{"compound": "Na3BSe3", "space_group": "C2/c", "method": "HSE06@PBE", "calculated band gap [eV]": 3.04}
{"compound": "Ga4N3Cl3", "space_group": "Cm", "system": "sheet, 1 layer", "method": "HSE06@PBE", "calculated band gap [eV]": 3.36}
{"compound": "digallium pentatelluride (Ga2Te5)", "space_group": "I4/m, No. 87", "measured": "Ga2Te5 (I4/m): smallest direct gap 1.36 eV (film, optical absorption corrected for scattering)", "method": "WC", "calculated band gap [eV]": 0.76}
{"compound": "ReSTe", "space_group": "F-43m, No. 216", "method": "HSE06", "calculated band gap [eV]": 0.62}
{"compound": "rhodium germanide (RhGe)", "space_group": "Pnma, No. 62", "system": "(001)-oriented surface, 6.5 Å film", "measured": "bulk RhGe (B31 (MnP type), Pnma): band gap 0 eV (a metal, no gap)", "method": "r2SCAN", "calculated band gap [eV]": 0.00}
{"compound": "ordered Ta0.5Nb0.5Te4", "space_group": "P422, No. 89", "method": "HSE06", "calculated band gap [eV]": 0.00}
{"compound": "BeHgZnTe3", "space_group": "Cm", "method": "PW91", "calculated band gap [eV]": 0.93}
{"compound": "Mo3TaN4", "system": "(10-10) slab, about 7 Å thick, with As for the outermost N", "method": "PBE", "calculated band gap [eV]": 0.00}